DFT results

With DFT-PBEsol, we obtain for MgZn2O3 [No. 156] (ordered P3m1 structure with 17% unlike-atom pairs) an energy relative to the P3m1 order with 33% unlike pairs of 2.555 meV/atom.
Calculations on MoCo2 [No. 227] (using the NbCo2 cell parameters) with DFT-PBEsol yield a mean distance to the nearest neighbour of 2.485 Å and a mean distance from the Mo site to its 16 nearest neighbours of 2.786 Å.
Calculations on In4P2AsSb [Cm] with DFT-PBEsol yield a calculated band gap of 0.0 eV.
Calculations on Co3NiCu2 [No. 8] (-2% uniaxial strain parallel to [010]) with DFT-PBE yield a net moment of 0.9 μB per atom.
With DFT-PBE, we obtain for NiAs-type MnSe (-1% uniaxial strain parallel to [1-100]) a lowest optical phonon at the zone centre (negative if imaginary) of 81.26 cm⁻¹.
Calculations on Hf2Pd [No. 139] with DFT-PBEsol yield a density of states within about 0.2 eV of the Fermi level of 0.594 states/eV per atom, a mean Fermi velocity of 4.842 10⁵ m/s, a Drude plasma energy (mean over directions) of 4.772 eV, a Drude plasma energy (in the basal plane) of 4.817 eV, a Drude plasma energy (along c) of 4.681 eV and a resistivity times mean free path, ρλ (mean over directions) of 12.10 10⁻¹⁶ Ω m².
Calculations on YSc3Al2N6 [No. 8] with DFT-PBE yield a volume of 12 Å³ per atom.
Calculations on a sheet of Sn2SSe (+1.2% uniaxial strain along a shortest lattice vector) with DFT-PBE yield a lowest optical phonon at the zone centre (negative if imaginary) of -78.66 cm⁻¹.
With DFT-PBEsol, we obtain for Mn2PtPd [No. 47] a largest spin moment on one atom of 3.536 μB. Measurements on Mn2PtPd (L1_0 (CuAu-I type), Pt/Pd disordered, P4/mmm) find an ordered moment of 4.093 μB (for Mn, 296 K, neutron powder diffraction).
With DFT-PBEsol, we obtain for ThReB4 [Cmmm] (+2% biaxial strain in the (001) plane, other dimensions held) a density of states within about 0.4 eV of the Fermi level of 0.305 states/eV per atom, an energy relative to the unstrained cell of 16.18 meV/atom and a mean in-plane stress, positive in tension of 11.27 GPa.
With DFT-r2SCAN, we obtain for ThSbTe [No. 129] (+1% (001) biaxial strain) a lattice constant a of 4.494 Å, a lattice constant c of 9.098 Å, a density of 8.699 g/cm³, a mean distance to the nearest neighbour of 3.261 Å, a shortest distance from Te to its first shell of neighbours of 3.325 Å and a longest distance from Te to its first shell of neighbours of 3.346 Å.
Calculations on Pb2SnSe3 [No. 164] (under an applied pressure of 2 GPa) with B3LYP yield a calculated band gap of 1.0 eV. When Pb2SnSe3 (alloy, Fm-3m) is measured, the band gap is 0.1 eV (film, doped, 2 K, infrared Landau-level magneto-spectroscopy).